BaCuAs (P63/mmc): calculated and measured properties

Lattice constant c: calculated: DFT-PBEsol 9.129 Å; DFT (r2SCAN) 9.248 Å | measured: 9.073 Å (X-ray diffraction)
Lattice constant a: calculated: DFT (r2SCAN) 4.337 Å; DFT-PBEsol 4.287 Å | measured: 4.372 Å (X-ray diffraction)